Computed values

[DFT (r2SCAN)] CoLaSi (space group P4/nmm): magnetization M = 0.12 μ_B/atom
[DFT (PBEsol)] Cu2GdGe2 (space group I4/mmm): magnetization M = 1.40 μ_B/atom
[DFT (r2SCAN)] SnNi3Pt4 (space group I4/mmm), magnetic moments reversed on every other (100) plane: magnetization M = 0.00 μ_B/atom
[WC] Fe2NiSi (space group P4/mmm): magnetization M = 1.05 μ_B/atom [experiment: Fe2NiSi (inverse Heusler, Hg2CuTi type, F-43m): saturation moment per atom = 1.025 μB (SQUID magnetometry)]
[optB88-vdW+U] C14H22CuN4 (space group P-1), P = 0.5 GPa: magnetization M = 0.02 μ_B/atom
[LDA (VWN)] GaPdRhNi (space group F-43m): magnetization M = 0.17 μ_B/atom
[DFT (PBEsol)] HfMn3Li8 (space group P3m1), on the lattice of HfMn3Zn8: magnetization M = 0.87 μ_B/atom
[PBEsol+SOC] VRuCoAg (space group Pmmm) (remark: doubtful): magnetization M = 0.20 μ_B/atom
[rev-vdW-DF2] MnIr3O8 (space group R-3m): magnetization M = 0.20 μ_B/atom
[mBEEF] NbFeBa2O6 (space group P4/mmm), P4/mmm ordering, 33% unlike pairs: magnetization M = 0.48 μ_B/atom
[PBEsol+SOC] Ni2Pd4Ti2B (space group I4/mmm): magnetization M = 0.27 μ_B/atom
[r²SCAN+rVV10] WMoTi2Pt2S12 (space group C2), constrained to the Pt2Sn2MoWS12 lattice: magnetization M = 0.16 μ_B/atom
[B3LYP] AgMnInTe3 (space group Cm), spins parallel: magnetization M = 0.83 μ_B/atom
[HISS] MnB2GeO6 (space group R-3), magnetic moments reversed on every other (0001) plane: magnetization M = 0.00 μ_B/atom
[DFT (r2SCAN)] DyKTe2 (space group R-3m): magnetization M = 1.23 μ_B/atom
[DFT-LDA] Tb2O2Te (space group I4/mmm): magnetization M = 2.40 μ_B/atom
[DFT (PBEsol)] Co2Fe4Ti7 (space group C2/m), P = 3 GPa: magnetization M = 0.23 μ_B/atom
[hybrid DFT (HSE06)] Ti2Fe2Ir2SnAl (space group P-4m2): magnetization M = 0.12 μ_B/atom
[DFT (r2SCAN)] hexagonal Gd2O3 (space group P-3m1), +1.6% biaxial strain parallel to (11-20), zero out-of-plane strain: magnetization M = 2.80 μ_B/atom
[DFT (PBEsol)] Co2PtTi (space group P21/m): magnetization M = 0.45 μ_B/atom
[DFT (PBEsol)] RhU2C2 (space group I4/mmm): magnetization M = 0.33 μ_B/atom
[PBEsol+SOC] Pd8Mn (space group I4/mmm): magnetization M = 0.59 μ_B/atom
[BLYP] Co7Ru (space group Pmmm): magnetization M = 1.42 μ_B/atom
[hybrid DFT (HSE06)] IrAg2SrF8 (space group P2/m), constrained to the BaAg2IrF8 lattice: magnetization M = 0.08 μ_B/atom
[OFR2] AlPdNi2 (space group P4/mmm), constrained to the PdPt2Al lattice: magnetization M = 0.20 μ_B/atom
[DFT-LDA] Pd3FeB4 (space group Pmm2), 120° spin spiral: magnetization M = 0.00 μ_B/atom
[hybrid DFT (HSE06)] In2Fe5Si (space group Fmmm), constrained to the Fe5Al2Si lattice: magnetization M = 1.11 μ_B/atom
[DFT (PBEsol)] Ag2Rh5Mn (space group I4/mmm) (remark: not the ground state): magnetization M = 0.28 μ_B/atom
[DFT-LDA] Mn6Te5S (space group R3), +1.6% [11-20] uniaxial strain: magnetization M = 0.00 μ_B/atom
[HISS] SnNiFe2 (space group P4/mmm): magnetization M = 1.59 μ_B/atom
[DFT (r2SCAN)] HfCrNb2C4 (space group C2/m), spins alternating (001) planes: magnetization M = 0.00 μ_B/atom
[DFT (r2SCAN)] Cu4O3 (space group I41/amd), +1.5% [100] uniaxial strain: magnetization M = 0.28 μ_B/atom